tetragonal ZrOS (space group P4/nmm), -0.75% biaxial strain in the (001) plane
functional: DFT (PBE)
volume: 13.8 A^3/atom
measured: unstrained ZrOS (P213): volume 15.40 Å³/atom (diffraction)

In2RhLi (space group #225)
functional: DFT (PBEsol)
volume: 16.6 A^3/atom